Calculated properties

compound & symmetry & case & method & remark & result & experiment \\
\hline
α-iron(III) oxide & R-3c & - & DFT-HSE06 & - & compression modulus 220 GPa & bulk modulus = 206.6 GPa (hematite, 298 K, adiabatic) \\
pyrite-type SiAs2 & Pa-3 & - & optB88-vdW & - & volume per atom 19.2 Å^3/atom & volume = 18.21 Å³/atom (diffraction) \\
SrO2 & I4/mmm & - & PET-OMATPES (a learned potential that was trained on r2SCAN), at its own relaxed structure and not DFT's & - & ΔE$_f$ -2.07 eV per atom & formation enthalpy = -153.6 kcal/mol (298 K) \\
L12 trinickel silicide & - & - & r2SCAN+rVV10 & - & magnetic moment 0.00 μB per atom & - \\
zinc-blende CuCl & F-43m & - & r2SCAN+D3 & without LO-TO splitting & maximum zone-center phonon frequency (no LO-TO splitting) 168 cm^-1 & highest zone-centre phonon = 173 cm⁻¹ (single crystal, 80 K, Raman) \\
triuranium silicide & I4/mcm & - & MS2 & - & ΔE$_f$ -0.14 eV per atom & formation enthalpy = -22 kcal/mol (298 K) \\
stibnite antimony sulfide & Pnma & on the r2SCAN+rVV10 structure & r2SCAN+rVV10 with independent particles and G0W0's gap & - & high-frequency dielectric constant 11.2 & electronic permittivity = 7.2 (in the basal plane, 320 K, infrared reflectance) \\
C15b ZrNi$_5$ & - & - & PBE+D3 & - & ΔE$_f$ -0.34 eV per atom & formation enthalpy = -209.9 kJ/mol (powder, calorimetry) \\
α-cadmium sulphate & - & - & r2SCAN0 & - & calculated lowest direct bandgap 6.91 eV & - \\
grossular (Ca$_3$Al$_2$Si$_3$O$_{12}$) & - & - & optB86b-vdW & - & ΔE$_f$ -3.23 eV per atom & formation enthalpy = -6636.3 kJ/mol, or -3.439 eV/atom (grossular, 298.15 K) \\
phosphoric acid & P2$_1$/c & - & revPBE+D3 & - & cell parameter a 5.785 Å; unit cell dimension b 4.807 Å; unit-cell edge length c 11.672 Å; lattice angle β 95.71 deg & - \\
lead germanate & P3 & - & DFT-PBE & - & polycrystalline shear modulus G 19.1 GPa; orientation-averaged Young's modulus 47.5 GPa; Poisson's ratio of a randomly oriented polycrystal 0.245; elastic stiffness constant C$_{11}$ 60.0 GPa; elastic stiffness constant C$_{12}$ 23.4 GPa; elastic stiffness constant C$_{13}$ 12.1 GPa & shear modulus = 23.82 GPa (trigonal, single crystal, 298 K, Hill average of single-crystal constants, adiabatic, ultrasonic pulse), Poisson's ratio = 0.248 (trigonal, single crystal, 298 K, Hill average of single-crystal constants, adiabatic, resonance), C11 = 68 GPa (298 K, ultrasonic), C12 = 25.7 GPa (298 K, ultrasonic), C13 = 17.9 GPa (298 K, ultrasonic pulse superposition) \\
Ca$_5$(BO$_3$)$_3$F & Cm & - & BLYP & - & volume per atom 13.2 Å^3/atom & volume = 12.59 Å³/atom (diffraction) \\
Li$_2$Pt$_3$B & P4$_3$32 & - & optB88-vdW & - & ΔE$_f$ -0.59 eV per atom & - \\
beta-K2SO4-type thallium selenate & - & - & r2SCAN, corrected for spin-orbit coupling & - & ΔE$_f$ -0.85 eV per atom & formation enthalpy = -151 kcal/mol (298 K) \\
ferroelectric sodium nitrite & - & - & r2SCAN+D3 & - & compression modulus 33 GPa & bulk modulus = 21.9 GPa (single crystal, diamond-anvil single-crystal XRD) \\